compound  space group  functional  result  experiment
Er3 Os1  Pnma  DFT-r2SCAN  g(EF) 0.62 per eV per atom  -
Be22 Re1  Fd3̄m  DFT-r2SCAN  modulus of rigidity (G) 163 GPa; E-modulus 353 GPa; Poisson's ratio (μ) 0.08; ρ_calc 3.37 g/cm^3; bulk modulus B 141 GPa; A^U 0.01  density 3.304 g/cm³ (X-ray density), bulk modulus 155 GPa (cubic ZrZn22 type, powder, 300 K, high-pressure synchrotron x-ray diffraction)
Nb6 O1  C2/m  DFT-r2SCAN  volume 16.4 Å3/atom  -
Ag1 O4 Se1  Pnma  DFT-r2SCAN  me* (DOS) 5.5 m_e; conduction-band effective DOS at 300 K 3.2e+20 cm^-3; E(next same-spin CB) − E(lowest CB) 0.00 eV; hole effective mass 1.8 m_e; hole density-of-states effective mass 2.2 m_e; Nv at 300 K 8e+19 cm^-3  -
Pd2 Pt3 Zn4  P3̄m1  DFT-r2SCAN  DOS at the Fermi level (SOC included) 0.25 per eV per atom  -
Al1 Ga2 Pt4 Sr1  R3̄m  DFT-r2SCAN  plasma frequency ωp 5.34 eV; RMS Fermi velocity 6.96 ×10⁵ m/s; ρ0λ product 13.3 ×10⁻¹⁶ Ω m²; lowest Drude plasma frequency 3.53 eV; largest intraband plasma frequency 6.04 eV; figure of merit ρλ along the optimal transport axis 10.2 ×10⁻¹⁶ Ω m²  -
SiAsCl  R3m  r2SCAN+rVV10  Si–Cl nearest-neighbor distance 2.05 Å; Si–As nearest-neighbor distance 2.37 Å  -
Ge1 K1 Rb1 S3  C2/m  r2SCAN+rVV10  Ge–S nearest-neighbor distance 2.15 Å; K–S nearest-neighbor distance 3.11 Å; Rb–S nearest-neighbor distance 3.34 Å  -